{"compound": "Mg-Ni compound MgNi5", "space_group": "Cmmm", "method": "rVV10", "magnetization M [μB per atom]": 0.33}
{"compound": "magnesium boride (MgB4)", "space_group": "Pnma", "system": "biaxially strained by +2.4% in the (100) plane", "method": "M06-HF", "computed minimum direct band gap [eV]": 4.551}
{"compound": "Ag-Rh-Ir-Al compound Ag3Rh3Ir6Al4", "space_group": "Cm", "system": "fixed Ag3Rh3Co6Al4 cell", "method": "DFT-PBEsol", "near-Fermi-level density of states (DOS, window half-width ≈ 0.4 eV) [states/eV per atom]": 0.769}
{"compound": "niobium sulfide (NbS)", "space_group": "P-6m2", "method": "rev-vdW-DF2", "V/N [Å^3/atom]": 15.7, "experiment": "volume = 15.55 Å³/atom (diffraction)"}
{"compound": "B7N3P3As", "space_group": "Imm2", "method": "SOGGA", "remark": "doubtful: it includes the strain energy of another functional's geometry", "E_f [eV per atom]": -0.28}
{"compound": "Ca5Cd", "space_group": "C2/m", "method": "DFT-HSE06", "remark": "doubtful: it relaxed to a cell whose proportions differ from the given one's by over 8%", "computed electronic band gap [eV]": 0.00}
{"compound": "Ag3Cu2NiSn2", "space_group": "R3m", "system": "at 4 GPa", "method": "PET-OMat-S (machine-learned potential)", "V/N [Å^3/atom]": 16.1}
{"compound": "Sr2Si3O8", "space_group": "C2/m", "method": "DFT-PBEsol", "V/N [Å^3/atom]": 11.3}
{"compound": "NbZrW2C4", "space_group": "P2/m", "method": "OFR2", "remark": "doubtful: it includes the strain energy of another functional's geometry", "E_f [eV per atom]": -0.40}
{"compound": "Heusler NbCo2Al", "space_group": "Fm-3m", "system": "-1.5% uniaxial strain along [001], other dimensions held", "method": "vdW-DF-cx", "magnetization M [μB per atom]": 0.50, "experiment": "unstrained NbCo2Al (Fm-3m): saturation moment per atom = 0.338 μB (at 4.2 or 5 K)"}
{"compound": "Mn-Ga compound Mn2Ga5", "space_group": "P4/mbm", "system": "biaxially strained by +2.4% in the (110) plane", "method": "DFT-r2SCAN", "remark": "doubtful", "strain energy [meV atom⁻¹]": 9.364, "average in-plane normal stress (+ tensile, − compressive) [GPa]": 3.316}
{"compound": "Cu3AsS4", "space_group": "P-43m", "method": "DFT-PBEsol", "V/N [Å^3/atom]": 17.9, "experiment": "Cu3AsS4 (Pmn21): volume = 18.27 Å³/atom (diffraction)"}
{"compound": "Nb-W compound Nb3W5", "space_group": "Im-3m", "method": "PBEsol+DMFT", "maximum long-time d-shell magnetic moment in the paramagnetic phase [μ_B]": 0.047, "largest equal-time local magnetic moment of any d shell [μ_B]": 1.700, "quasiparticle mass enhancement 1/Z": 1.024}
{"compound": "NaBaCdSb", "space_group": "P4/nmm", "method": "DFT-r2SCAN", "V/N [Å^3/atom]": 33.3}
{"compound": "strontium calcium lead telluride (SrCa2PbTe4)", "space_group": "P2/m", "method": "DFT-r2SCAN", "E_f [eV per atom]": -1.58}
{"compound": "Ti2HfC", "space_group": "P63/mmc", "method": "OFR2", "V/N [Å^3/atom]": 15.1}
{"compound": "Cs4BiAsO5", "space_group": "Cm", "method": "AM05", "remark": "doubtful: it includes the strain energy of another functional's geometry", "E_f [eV per atom]": -1.40}
{"compound": "magnesium gallium telluride (MgGa2Te4)", "space_group": "Fmm2", "method": "DFT-HSE06", "computed electronic band gap [eV]": 1.36}
{"compound": "W5Mo7", "space_group": "P2/m", "method": "PET-OMat-S (machine-learned potential)", "bulk modulus B0 [GPa]": 267}
{"compound": "ZrTiSnS6", "space_group": "R3", "system": "+2% biaxial strain in the (0001) plane", "method": "HSE06+D3", "computed electronic band gap [eV]": 1.10}
{"compound": "C20H16Br4FeS8Se8", "space_group": "P-1", "system": "+1% uniaxial strain along [010]", "method": "optB88-vdW", "magnetization M [μB per atom]": 0.08}
{"compound": "indium gallium aluminum antimonide (In2Ga2AlSb5)", "space_group": "C222_1", "system": "biaxially strained by +1% in the (001) plane", "method": "DFT-r2SCAN", "cell parameter a [Å]": 6.374, "lattice parameter b [Å]": 31.91, "c [Å]": 6.245, "calculated density [g/cm^3]": 5.254, "mean NN distance [Å]": 2.714, "shortest bond length from Al to its first coordination sphere [Å]": 2.679}
{"compound": "Co2Pt", "space_group": "P-3m1", "method": "DFT-PBEsol", "near-Fermi-level density of states (DOS, window half-width ≈ 0.2 eV) [states/eV per atom]": 0.845, "avg. Fermi velocity vF [10⁵ m/s]": 4.005, "spin polarisation near the Fermi level [%]": -58.86, "G_Hill [GPa]": 120.3, "aggregate Young's modulus Y (VRH) [GPa]": 311.0, "stiffness matrix element C11 [GPa]": 462.3}
{"compound": "Y-In-Ga compound YIn2Ga6", "space_group": "P6/mmm", "method": "optB88-vdW", "near-Fermi-level density of states (DOS, window half-width ≈ 0.2 eV) [states/eV per atom]": 0.423}
{"compound": "Ba2Ag2ZnO2S2", "space_group": "I4/mmm", "method": "DFT-r2SCAN", "E_f [eV per atom]": -1.61}
{"compound": "ordered Si0.3Ge0.7", "space_group": "I-4m2", "system": "uniaxially strained by +0.8% along [100]", "method": "MGGAC", "computed electronic band gap [eV]": 0.93}
{"compound": "Co-Cu-Al compound CoCuAl", "space_group": "P3m1", "method": "DFT (LDA)", "magnetization M [μB per atom]": 0.46}
{"compound": "Na2ScBiSe2S2", "space_group": "P2/m", "method": "DFT-PBEsol", "mh* (harmonic average over directions) [m_e]": 0.398, "50th-percentile optical transition energy [eV]": 4.103}
{"compound": "H4MnAs3NS6", "space_group": "R3", "system": "biaxially strained by +0.75% in the (0001) plane", "method": "r²SCAN0", "computed electronic band gap [eV]": 3.96, "experiment": "unstrained H4MnAs3NS6 (R3): band gap = 2.08 eV (optical absorption edge)"}
{"compound": "Y-Ag-Mg-Ga compound Y2Ag2MgGa2", "space_group": "P1", "system": "P1-ordered", "method": "PET-OMat-S (machine-learned potential)", "bulk modulus B0 [GPa]": 67}
{"compound": "Ni-Cu compound NiCu", "space_group": "P3m1", "system": "P = 2 GPa", "method": "PET-OMat-S (machine-learned potential)", "V/N [Å^3/atom]": 11.1}
{"compound": "ordered MgS0.5Se0.5", "space_group": "I-42d", "method": "DFT-r2SCAN", "G_Hill [GPa]": 19.58, "aggregate Young's modulus Y (VRH) [GPa]": 52.57, "stiffness matrix element C11 [GPa]": 69.90, "stiffness matrix element C12 [GPa]": 48.31, "stiffness matrix element C13 [GPa]": 48.33}